AFQMC run on CsBrCl₂ (space group R3̄m) finished: E_coh = 2.487 eV atom⁻¹
DFT (LDA) run on intermetallic Nb₂Pt (space group I4/mcm), +0.8% isotropic strain within the (001) plane finished: N(E) within ~0.2 eV of EF = 0.980 states/eV per atom
DFT-PBEsol run on BaLaSi₂Ge₂ (space group P3̄m1) (remark: without LO-TO splitting) finished: ω_max(Γ) = 300 cm⁻¹
DFT-PBEsol run on strontium zirconium nitride (SrZrN₂) (space group R3̄m) finished: K0 = 163 GPa
SevenNet-l3i5 (machine-learned potential) run on hafnium tantalum vanadium carbide (Hf₂Ta₃VC₆) (space group P3̄m1) finished: elastic stiffness c44 = 193.5 GPa, Poisson's ratio (Voigt–Reuss–Hill average) = 0.268, polycrystalline longitudinal sound velocity = 6.443 km/s, polycrystalline transverse sound velocity = 3.628 km/s, θD from the mean sound velocity = 535.3 K
DFT-r2SCAN run on Zn2Hf2S5O (space group P1) finished: low-frequency dielectric constant = 25
RPA@r2SCAN run on Pb₃GeO₆ (space group R3̄) finished: E_f = -1.3 eV atom⁻¹
DFT-r2SCAN run on NbV2C (space group Cmcm) (remark: without LO-TO splitting) finished: ω_max(Γ) = 565 cm⁻¹
DFT-PBEsol run on intermetallic YZnIn₂ (space group P4/mmm) finished: elastic stiffness c13 = 44.06 GPa, elastic stiffness c33 = 122.5 GPa, elastic stiffness c44 = 51.36 GPa, Drude ħω_p (rms average over x, y and z) = 5.257 eV, free-carrier plasma energy in the ab plane = 5.301 eV, intraband plasma energy for polarisation parallel to the c axis = 5.167 eV
mBEEF run on ordered Mg₀.₅Cd₀.₅Cu (space group Fm3̄m) finished: volume = 15 A^3/atom
DFT-PBEsol run on InGa3As2P2 (space group Amm2) finished: volume = 23 A^3/atom
DFT-r2SCAN run on BaMgS₂O₈ (space group P3̄m1) (remark: doubtful) finished: mh* (harmonic average over directions) = 2.228 mₑ
DFT (LDA) run on B₃N₂P (space group I4̄m2), ε_[100] = +4.5%, uniaxial finished: volume = 8 A^3/atom
rVV10 run on In₂Ga₂S₃Se (space group P3m1), P = 3 GPa finished: calculated lowest direct bandgap = 0.572 eV
DFT-HSE06 run on Cu2CdGeS4 (space group I-42m) finished: volume = 20 A^3/atom; vs experimental value: Cu2CdGeS4 (Pmn21): volume 19.85 Å³/atom (diffraction)
DFT (LDA) run on VO₂(R), P = 4.5 GPa finished: volume = 9 A^3/atom; vs experimental value: VO2 (P42/mnm) at ambient pressure: volume 9.77 Å³/atom (diffraction)
DFT-PBEsol run on beryllium magnesium selenide (Be₂Mg₃Se₅) (space group R3m) finished: lowest ω_opt(Γ) (< 0 if imaginary) = 27.55 cm⁻¹, average high-frequency dielectric constant = 5.344, static refractive index n(0) averaged over directions = 2.312, double refraction (ne − no) = -0.017
DFT-r2SCAN run on PtGeTe (space group Pmn2₁) finished: E_f = -0.5 eV atom⁻¹
DFT-HSE06 run on intermetallic OsPdBi (space group F4̄3m) (remark: without LO-TO splitting) finished: ω_max(Γ) = 181 cm⁻¹
HISS run on SrNiRuGe2 (space group I-4m2) finished: lowest ω_opt(Γ) (< 0 if imaginary) = 133.6 cm⁻¹
DFT-PBEsol run on Na₃In₃Se₄S₂ (space group C2/m) finished: electron effective mass = 0.13 mₑ
DFT-HSE06 run on strontium gallium silicide (Sr₂GaSi) (space group Amm2) finished: E_f = -0.5 eV atom⁻¹
PBE0 run on GaAsO₄ (space group C222₁), in the unit cell of GaPO₄ finished: calculated Eg = 6.3 eV
PET-OMat-S (machine-learned potential) run on intermetallic Mg₄NiCu (space group I422) finished: volume = 17 A^3/atom